Computed values

compound; symmetry; system; method; volume per atom [Å^3/atom]; experiment
B2 GaCo; No. 221; -; r2SCAN-L; 11.6; volume = 11.98 Å³/atom (diffraction)
monoclinic In4Fe3; No. 12; at p = 4 GPa; DFT (PBEsol); 17.3; -